Simulation summary

formula  symmetry  case  functional  calculated band gap E_g [eV]  measured
Na2Hf2O5  C2/m  +1.5% uniaxial strain along [100]  SOGGA  3.50  -
GaAl₂N₃ (gallium aluminum nitride)  I4̄m2  (001) biaxial strain, ε_∥ = -3%, ε_⊥ = 0  MS2  3.44  GaAl2N3 (alloy, P63mc): band gap = 4.87 eV (film, optical transmittance and reflectance)
TiV₂Ga₃ intermetallic  Cmmm  under uniaxial strain of +2.4% in the [010] direction, other dimensions fixed  HSE06 hybrid DFT  0.00  -
Ca2GeTe2F2  P-4m2  -  HSE06 hybrid DFT  1.37  -